formula & symmetry & case & method & remark & result & experiment \\
\hline
orthorhombic SnClF & Pnma, No. 62 & - & r²SCAN+rVV10 & - & E above hull 0.0 meV per atom; cohesive energy (E$_{coh}$) 3.74 eV/atom; ρ$_{calc}$ 4.35 g/cc; formation energy E$_f$ calculated with spin–orbit coupling (SOC) -1.845 eV/atom & - \\
MgAl2Se4 & R-3m & holes & r²SCAN with spin–orbit coupling & - & S (900 K, doping 1e+18 cm⁻³) 685 uV/K; S (900 K, doping 1e+19 cm⁻³) 488 uV/K; S (900 K, doping 1e+20 cm⁻³) 298 uV/K; S (900 K, doping 1e+21 cm⁻³) 152 uV/K & - \\
CuMgO2 & Cmme & at 600 K & r²SCAN & - & 50% quantile of the κ$_L$-weighted phonon frequency distribution 101 1/cm; 90% quantile of the κ$_L$-weighted phonon frequency distribution 313 1/cm & - \\
cubic PdBiSe & P2$_1$3, No. 198 & - & PBEsol with spin–orbit coupling & - & ħω_ph at 50% of cumulative ρ(77 K) 8.7 meV & - \\
tetragonal HfCrPtO$_6$ & P4$_2$nm, No. 102 & - & HSE & - & optical dielectric constant 7.10; n 2.66; Δn 0.040; sub-bandgap reflectance 0.206; high-frequency polarizability α$_∞$ 15.8 Å³ per formula unit & - \\
BaTiTeO6 & P-31c & - & r²SCAN & - & highest longitudinal-optic (LO) polar mode frequency 723 1/cm & - \\
CuGaGeTe4 & I-4 & - & r²SCAN and r²SCAN+rVV10 & - & highest longitudinal-optic (LO) polar mode frequency 232 1/cm & - \\
spinel Al$_2$MgS$_4$ & - & - & r²SCAN & without LO-TO splitting & highest-frequency Γ mode without LO–TO splitting 423 1/cm & - \\
monoclinic MnRb$_2$P$_2$S$_6$ & P2$_1$/c, No. 14 & - & r²SCAN+rVV10 and HSE06 & - & optical dielectric constant 3.96; ionic dielectric constant ε$_{ion}$ 3.95; n 1.99; Δn 0.238; sub-bandgap reflectance 0.110; high-frequency polarizability α$_∞$ 32.9 Å³ per formula unit & - \\
trigonal ZrPdF$_6$ & P$\bar{3}$1c, No. 163 & - & r²SCAN & without LO-TO splitting & highest-frequency Γ mode without LO–TO splitting 624 1/cm & - \\
cubic ScYF$_6$ & Fm$\bar{3}$m, No. 225 & electron transport & HSE06 with spin–orbit coupling & - & S (600 K, doping 1e+18 cm⁻³) -816 uV/K; S (600 K, doping 1e+19 cm⁻³) -617 uV/K; S (600 K, doping 1e+20 cm⁻³) -419 uV/K; S (600 K, doping 1e+21 cm⁻³) -222 uV/K & - \\
YPS4 & P-1 & at 300 K & r²SCAN+rVV10 & - & 50% quantile of the κ$_L$-weighted phonon frequency distribution 38 1/cm; 90% quantile of the κ$_L$-weighted phonon frequency distribution 108 1/cm & - \\
monoclinic HfRhCa$_2$O$_6$ & P2$_1$/c, No. 14 & T = 300 K & r²SCAN & - & lattice thermal conductivity 5.9 W m⁻¹ K⁻¹; k$_L$ (no isotope scattering) 5.9 W m⁻¹ K⁻¹; phonon thermal conductivity for a grain size of 100 nm 3.9 W m⁻¹ K⁻¹; lattice thermal diffusivity (D$_{lat}$) 2.1 mm²/s; ρc_v 2.76 MJ/(m³ K); heat-capacity-weighted anharmonic linewidth-to-frequency ratio in percent 1.8 & - \\
monoclinic Ti$_2$MgO$_5$ & C2/c, No. 15 & T = 600 K & r²SCAN & - & phonon frequency at 50% of cumulative κ$_{lat}$ (grain size 100 nm) 105 1/cm; phonon frequency at 90% of cumulative κ$_{lat}$ (grain size 100 nm) 347 1/cm & - \\
InGeF7 & P21 & at 600 K & r²SCAN & - & cubic-to-harmonic force ratio in percent at classical thermal displacements 23; % of heat-carrying phonon scattering from 4ph processes 20; coherence contribution to lattice thermal conductivity in percent 48 & - \\
triclinic SnCdGeAsP & P1, No. 1 & - & HSE06 with spin–orbit coupling & - & intrinsic electrical conductivity divided by the relaxation time at 300 K 0.58 ×10¹⁸ per Ω m s; intrinsic electrical conductivity divided by the relaxation time at 600 K 2.4 ×10¹⁸ per Ω m s; intrinsic electrical conductivity divided by the relaxation time at 900 K 5.3 ×10¹⁸ per Ω m s & - \\
monoclinic GaAsO$_3$ & Cm, No. 8 & - & r²SCAN & - & optical dielectric constant 3.83; ionic dielectric constant ε$_{ion}$ 5.31; n 1.96; Δn 0.059; sub-bandgap reflectance 0.105; high-frequency polarizability α$_∞$ 7.23 Å³ per formula unit & - \\
monoclinic PtGe$_2$Te$_2$S$_2$ & C2/m, No. 12 & - & r²SCAN+rVV10 & - & vibrational free energy at 50 K 31 meV per atom; vibrational free energy at 100 K 26 meV per atom; vibrational free energy at 200 K 7 meV per atom; vibrational free energy at 298 K -24 meV per atom; vibrational free energy at 600 K -161 meV per atom; vibrational free energy at 1000 K -401 meV per atom & - \\
Zn2Ni3O8 & C2/m & electrons & HSE06 with spin–orbit coupling & - & S (600 K, doping 1e+18 cm⁻³) -740 uV/K; S (600 K, doping 1e+19 cm⁻³) -542 uV/K; S (600 K, doping 1e+20 cm⁻³) -347 uV/K; S (600 K, doping 1e+21 cm⁻³) -171 uV/K & - \\
monoclinic HgAg$_2$GeTe$_2$Se$_2$ & C2, No. 5 & electron transport & r²SCAN with spin–orbit coupling & The undoped crystal's own electrons and holes change the coefficient by 10 μV/K or more up to 10¹⁸ per cm³ at 600 K and up to 10¹⁹ at 900 K, and the second set's often at heavier doping and lower temperature too. Those values hang on the gap, and on giving electrons and holes the same relaxation time. r2SCAN usually makes a gap too narrow. HSE06 gives these bands a gap of 0.46 eV & S (900 K, doping 1e+18 cm⁻³) -127 uV/K; S (900 K, doping 1e+19 cm⁻³) -174 uV/K; S (900 K, doping 1e+20 cm⁻³) -161 uV/K & - \\
tetragonal SnCd$_2$GeAs$_4$ & I$\bar{4}$, No. 82 & p-type carriers & HSE06 with spin–orbit coupling & - & maximum PF/τ at 300 K with a Seebeck coefficient of at least 100 μV/K in magnitude 5.2 ×10¹⁰ W/(m K² s); maximum PF/τ at 600 K with a Seebeck coefficient of at least 100 μV/K in magnitude 24 ×10¹⁰ W/(m K² s) & - \\
double perovskite CaBa$_2$TeO$_6$ & - & electron transport & r²SCAN with spin–orbit coupling & - & S (300 K, doping 1e+18 cm⁻³) -400 uV/K; S (300 K, doping 1e+19 cm⁻³) -210 uV/K; S (300 K, doping 1e+20 cm⁻³) -68 uV/K & - \\
rhombohedral La$_4$Ba$_3$O$_9$ & R3, No. 146 & - & r²SCAN & without LO-TO splitting & highest-frequency Γ mode without LO–TO splitting 595 1/cm & - \\
tetragonal LaAsO$_4$ & I4$_1$/a, No. 88 & T = 300 K & r²SCAN & - & median mean free path Λ of thermal energy carriers 31 nm; median speed of heat-carrying phonons 2.8 km s⁻¹; median phonon scattering time for heat-carrying modes 8.7 ps & - \\
rock-salt PbTe & - & - & HSE & - & optical dielectric constant 22.1; n 4.70; Δn 0.000; sub-bandgap reflectance 0.421; high-frequency polarizability α$_∞$ 14.3 Å³ per formula unit & electronic permittivity 32.8, refractive index 5.5 (infrared) \\
triclinic C$_{16}$H$_{12}$Ag$_2$N$_8$ & P$\bar{1}$, No. 2 & p-type carriers & HSE06 with spin–orbit coupling & - & largest ratio of power factor to scattering time at 300 K 5.0 ×10¹⁰ W/(m K² s); largest ratio of power factor to scattering time at 600 K 8.3 ×10¹⁰ W/(m K² s); largest ratio of power factor to scattering time at 900 K 8.7 ×10¹⁰ W/(m K² s) & - \\
orthorhombic Sr$_3$SiO & Imma, No. 74 & electron transport & r²SCAN with spin–orbit coupling & The undoped crystal's own electrons and holes change the coefficient by 10 μV/K or more up to 10¹⁸ per cm³ at 600 K and up to 10¹⁹ at 900 K, and the second set's often at heavier doping and lower temperature too. Those values hang on the gap, and on giving electrons and holes the same relaxation time. r2SCAN usually makes a gap too narrow. HSE06 gives these bands a gap of 0.58 eV & S (300 K, doping 1e+18 cm⁻³) -362 uV/K; S (300 K, doping 1e+19 cm⁻³) -180 uV/K; S (300 K, doping 1e+20 cm⁻³) -62 uV/K & - \\
tetragonal AgSrTeF & P4/nmm, No. 129 & - & r²SCAN & - & vibrational free energy at 50 K 22 meV per atom; vibrational free energy at 100 K 16 meV per atom; vibrational free energy at 200 K -11 meV per atom; vibrational free energy at 298 K -49 meV per atom; vibrational free energy at 600 K -208 meV per atom; vibrational free energy at 1000 K -480 meV per atom & - \\
rhombohedral RhAgS$_2$ & R3m, No. 160 & - & r²SCAN & - & spontaneous polarization 13.2 μC/cm2; ferroelectric switching barrier (upper bound) 63.1 meV per atom; upper bound on the polar well depth -38.1 meV per atom; upper bound on the ideal switching field 137 MV/cm; energy difference ΔE (non-polar reference minus polar structure) -38.1 meV per atom & - \\
rhombohedral CoAgS$_2$ & R$\bar{3}$m, No. 166 & - & r²SCAN with spin–orbit coupling & The undoped crystal's own electrons and holes change the coefficient by 10 μV/K or more up to 10¹⁹ per cm³ at 600 K and up to 10²⁰ at 900 K, and the second set's often at heavier doping and lower temperature too. Those values, of which some even have their sign reversed, hang on the gap, and on giving electrons and holes the same relaxation time. r2SCAN usually makes a gap too narrow. HSE06 gives these bands a gap of 1.23 eV & undoped Seebeck coefficient at 300 K in the density-of-states scattering model -848 uV/K; undoped Seebeck coefficient at 600 K in the density-of-states scattering model -485 uV/K; undoped Seebeck coefficient at 900 K in the density-of-states scattering model -348 uV/K & - \\
orthorhombic GaBiCaB$_2$O$_7$ & Cmm2, No. 35 & - & r²SCAN & - & √⟨u_a²⟩ of Ga at 298 K 0.063 Å; u$_{rms}$(Ga) along b at 298 K 0.060 Å; u$_{rms}$,∥c(Ga, 298 K) 0.066 Å; √⟨u_a²⟩ of B at 298 K 0.071 Å; u$_{rms}$(B) along b at 298 K 0.070 Å; u$_{rms}$,∥c(B, 298 K) 0.065 Å & - \\
monoclinic Zn(H$_2$PO$_4$)$_2$·2H$_2$O & P2$_1$/c, No. 14 & - & r²SCAN+rVV10 & - & 1D u$_{rms}$(Zn) at 298 K 0.099 Å; 1D u$_{rms}$(H) at 298 K 0.162 Å; 1D u$_{rms}$(P) at 298 K 0.095 Å; 1D u$_{rms}$(O) at 298 K 0.124 Å & - \\